DFT results

Calculations on a sheet of Sb2Te3 (R-3m) (2 layers) with DFT-HSE06 yield a calculated smallest valence-to-conduction band gap at the same k-point of 0.659 eV.
Calculations on the (110) surface of zinc-blende GaAs (F-43m) (8.0 Å film) with SCAN yield a calculated smallest valence-to-conduction band gap at the same k-point of 1.516 eV. In the lab, bulk GaAs (cubic, F-43m) shows a band gap of 1.4 eV (298 K).
Calculations on MoWS3Se (Cm) with DFT-r2SCAN yield a calculated smallest valence-to-conduction band gap at the same k-point of 1.583 eV.
Calculations on the (110) surface of zinc blende CdS (F-43m) (thickness t = 10.3 Å) with DFT-PBEsol yield a calculated smallest valence-to-conduction band gap at the same k-point of 1.517 eV. In the lab, bulk CdS (sphalerite, F-43m) shows a band gap of 2.42 eV (298 K).
With HSE06@PBE, we obtain for a sheet of 2H-CdI2 (P-3m1) (1L nanosheet) a calculated smallest valence-to-conduction band gap at the same k-point of 3.549 eV. In the lab, CdI2 (P63mc) shows a smallest direct gap of 3.8 eV (at an unstated temperature, by optical reflectivity, on a single crystal).
Calculations on AlBN2 (P3m1) with DFT-PBEsol yield a calculated smallest valence-to-conduction band gap at the same k-point of 5.006 eV.
With PBEsol0, we obtain for the (11-20) surface of SnPb4Se5 (R-3m) (thickness t = 8.6 Å) a calculated smallest valence-to-conduction band gap at the same k-point of 1.928 eV.
With HSE06@PBE, we obtain for the (0001) surface of α-Ga2O3 (R-3c) (6.7 Å film) a calculated smallest valence-to-conduction band gap at the same k-point of 4.931 eV. Experiment gives bulk Ga2O3 (α (corundum), R-3c) a smallest direct gap of 5.3 eV.
Calculations on CsCl-type KI with DFT-PBE yield a calculated smallest valence-to-conduction band gap at the same k-point of 3.579 eV. Measurements on KI (rocksalt, Fm-3m) find a band gap of 6.0 eV.
With DFT-HSE06, we obtain for the (001) surface of orthorhombic CaCl2 (Pnnm) (thickness t = 8.2 Å) a calculated smallest valence-to-conduction band gap at the same k-point of 6.375 eV. Measurements on bulk CaCl2 (Pnnm) find a band gap of 10.5 eV (single crystal, XPS and quantum yield).
Calculations on the (100) surface of anti-Ruddlesden–Popper Ca4As2O (I4/mmm) (thickness t = 11.2 Å) with DFT-HSE06 yield a calculated smallest valence-to-conduction band gap at the same k-point of 0.339 eV.
Calculations on β-InSe (P6_3/mmc) with r2SCAN+rVV10 yield a calculated smallest valence-to-conduction band gap at the same k-point of 0.715 eV. Measurements on it find a band gap of 1.34 eV (single crystal, 17 K, optical absorption edge).
Calculations on HgCdSe2 (P3m1) with DFT-HSE06 yield a calculated smallest valence-to-conduction band gap at the same k-point of 0.509 eV.
With DFT-HSE06, we obtain for the (110) surface of CsCl-type RbI (Pm-3m) (thickness t = 12.3 Å) a calculated smallest valence-to-conduction band gap at the same k-point of 4.189 eV. When bulk RbI (rocksalt, Fm-3m) is measured, the band gap is 6.1 eV.
Calculations on the (10-10) surface of wurtzite SiGe (P6_3mc) (13.5 Å film with H-terminated surfaces) with HSE06@PBE yield a calculated smallest valence-to-conduction band gap at the same k-point of 1.327 eV.
Calculations on the (001) surface of rutile HfO2 (P42/mnm) (8.0 Å film) with DFT (LDA) yield a calculated smallest valence-to-conduction band gap at the same k-point of 3.166 eV. Measurements on bulk HfO2 (monoclinic, P21/c) find a smallest direct gap of 5.61 eV (powder, 300 K, diffuse reflectance).